DFT-PBE gives ordered NiGe0.5Si0.5 [Pmn2_1, orthorhombic] (-1% biaxial strain in the (010) plane) a density of states within about 0.2 eV of the Fermi level of 0.260 states/eV per atom.

DFT-r2SCAN gives ordered W0.5Mo0.5SSe [Pm, monoclinic] a hole mass (harmonic mean over directions) of 0.779 m_e.

DFT (LDA) predicts that C2Nb2Sr [P2/m, monoclinic] (remark: doubtful: it includes the strain energy of another functional's geometry) has a formation energy of 0.13 eV/atom.

DFT-PBE gives HfZrO4 [P-4m2] (+1% biaxial strain in the (110) plane, other dimensions held) an energy relative to the unstrained cell of 2.620 meV/atom and a mean in-plane stress, positive in tension of 3.889 GPa.

SevenNet-0 (machine-learned potential) predicts that CrFeHgZn [P4mm, tetragonal] (remark: not the ground state) has a shear modulus (Hill average) of 31.60 GPa, a Young's modulus (Hill average) of 87.05 GPa, an elastic constant C11 of 145.2 GPa, an elastic constant C12 of 121.5 GPa, an elastic constant C13 of 102.5 GPa and an elastic constant C33 of 131.0 GPa.

DFT (LDA) gives Fe7Co [Cmmm] (+3.6% shear strain between [010] and [001]) a magnetic moment of 2.22 μB/atom.

MACE-MPA-0 (machine-learned potential) predicts that a sheet of GaSe (-1.5% uniaxial strain in its plane, at right angles to a shortest lattice vector) (remark: without LO-TO splitting) has a highest zone-center phonon of 283 cm-1.

DFT-PBEsol predicts that SnGePb3 [Cm] has a formation energy of 0.23 eV/atom.

DFT-PBE gives O8SiZr3 [Cmmm, orthorhombic] a volume of 11.8 Å³/atom.

DFT-PBEsol predicts that cubic TiS2 [Fd-3m] has a volume of 18.5 Å³/atom. Experimentally, TiS2 (C2/m) has a volume of 39.12 Å³/atom (diffraction).

PET-OMAD-S (machine-learned potential) predicts that ordered ZnSe0.8Te0.2 [Imm2, orthorhombic] has a formation energy of -0.61 eV/atom.

PET-OMat-S+D3(BJ) (machine-learned potential) predicts that SSbSe [C2/m, monoclinic] has a shear modulus (Hill average) of 19.14 GPa and a Young's modulus (Hill average) of 48.86 GPa.

DFT-PBEsol predicts that HfNbO6Pb2 [P4/mmm, tetragonal] (+2.25% biaxial strain in the (100) plane, other dimensions held) (remark: doubtful) has a density of states within about 0.2 eV of the Fermi level of 0.351 states/eV per atom.

MS2 predicts that cubic SrRuO3 [Pm-3m] has a density of states within about 0.2 eV of the Fermi level of 0.236 states/eV per atom, a spin polarisation near the Fermi level of -83.83 % and a largest spin moment on one atom of 1.372 μB. Experiment gives SrRuO3 (Pnma) an ordered moment of 1.4 μB (for Ru, at a low temperature, by neutron diffraction, on a powder).

GFN1-xTB (tight binding) predicts that W2SSe3 [P-6m2] (-3% uniaxial strain along [11-20]) has an energy relative to the unstrained cell of 10.47 meV/atom and a uniaxial stress, positive in tension of -6.365 GPa.

DFT-PBEsol gives ordered Ta0.5Nb0.5N [Pc, monoclinic] a lattice constant a of 4.084 Å, a lattice constant b of 4.084 Å, a lattice constant c of 5.503 Å, a density of 11.76 g/cm³, a mean distance to the nearest neighbour of 2.203 Å and a β of the conventional cell of 111.8 °.

SevenNet-0 (machine-learned potential) predicts that AgGa2Zr6 [P-62m, hexagonal] has a bulk modulus of 101 GPa.

PBE+D3(BJ) predicts that CGe2O2 [I-4m2, tetragonal] (+0.5% biaxial strain in the (001) plane) has a calculated smallest direct gap of 1.390 eV.

DFT-PBE gives SnSi7 [P-43m] (+1% biaxial strain in the (001) plane) an energy relative to the unstrained cell of 1.917 meV/atom and a mean in-plane stress, positive in tension of 1.407 GPa.

DFT-PBEsol predicts that Cr2Ga [I4/mmm, tetragonal] has an elastic constant C13 of 147.3 GPa, an elastic constant C33 of 302.6 GPa, an elastic constant C44 of 103.3 GPa, a Poisson's ratio (Hill average) of 0.284, a longitudinal speed of sound in a polycrystal of 6.666 km/s and a transverse speed of sound in a polycrystal of 3.663 km/s.

DFT-PBE gives CoNi3Si8 [Cmmm, orthorhombic] (+1.5% uniaxial strain along [010]) a density of states within about 0.4 eV of the Fermi level of 0.199 states/eV per atom.

DFT-PBEsol gives wurtzite CdSe [P6_3mc, hexagonal] (+1.5% uniaxial strain along [0001]) an energy relative to the unstrained cell of 1.100 meV/atom and a uniaxial stress, positive in tension of 0.913 GPa.

DFT-PBEsol predicts that θ-Al2O3 (+2% biaxial strain in the (001) plane) (remark: without LO-TO splitting) has a highest zone-center phonon of 810 cm-1. When unstrained Al2O3 (corundum, R-3c) is measured, the highest zone-centre phonon is 751 cm⁻¹ (ceramic, Raman backscattering).

PBE+D3(BJ) predicts that HfS2Se2Sn [P3m1, trigonal] has a formation energy of -0.97 eV/atom.

DFT-r2SCAN gives O8Si3Zr [P3, trigonal] (at 1.5 GPa) a lattice constant a of 5.135 Å, a lattice constant c of 9.134 Å, a density of 2.417 g/cm³ and a mean distance to the nearest neighbour of 1.637 Å.

PET-OMat-S (machine-learned potential) predicts that P4Si3 [P6_3/m, hexagonal] has a bulk modulus of 76 GPa.

DFT-PBE predicts that AgAlCo [I4mm, tetragonal] (-0.8% uniaxial strain along [001]) has a mean Fermi velocity of 4.356 10⁵ m/s, an energy relative to the unstrained cell of 0.197 meV/atom and a uniaxial stress, positive in tension of -0.578 GPa.

vdW-DF-C09 gives CHf3N4Zr2 [Immm, orthorhombic] (+1.2% biaxial strain in the (001) plane) a density of states within about 0.2 eV of the Fermi level of 0.289 states/eV per atom.

DFT-PBEsol gives In2AsSb [P3m1] a formation energy of -0.10 eV/atom.

MACE-MPA-0 (machine-learned potential) predicts that HfSnS4 [Imma] has a formation energy of -0.95 eV/atom.

DFT-r2SCAN predicts that Na3Li3NiO4 [P63mc] has a largest spin moment on one atom of 1.580 μB.

rev-vdW-DF2 predicts that a two-dimensional crystal of Se4Te2Ti3 (remark: doubtful) has a work function of 5.57 eV.